DFT results

r2SCAN+D3(BJ)-ATM predicts that orthorhombic Hf₃MoN₄ in Cmmm has a θD^el of 539.8 K.
GFN1-xTB (tight binding) gives Ge11Si in Cm a volume of 24 Å³ per atom.
PBE gives cubic ReSTe in F4̄3m (under biaxial strain of +1.5% in the (001) plane) an E_strain of 3.579 meV atom⁻¹ and an average in-plane normal stress (+ tensile, − compressive) of 1.691 GPa.
PBE predicts that rhombohedral YAlO₃ (yttrium orthoaluminate) in R32 has a ΔHf of -3.1 eV per atom. Measurements on YAlO3 (perovskite, Pnma) find a formation enthalpy of -1813.4 kJ/mol (298 K).
PET-OMAD-S (machine-learned potential) gives rhombohedral Ga₂S₃ (gallium(III) sulfide) in R3̄c a volume of 18 Å³ per atom. In the lab, Ga2S3 (Cc) shows a volume of 21.34 Å³/atom (294 K, diffraction).
PBEsol gives hexagonal diamond Si in P63/mmc a softest optical mode frequency at q = 0 (negative if unstable) of 94.27 1/cm.
PBE+U gives orthorhombic Cu₆NiO₄ in P2₁2₁2 a volume of 12 Å³ per atom.
PBE predicts that MgCu2-type CaAl₂ (under 1 GPa pressure) has a DOS near EF (about ±0.2 eV) of 0.448 states/eV per atom.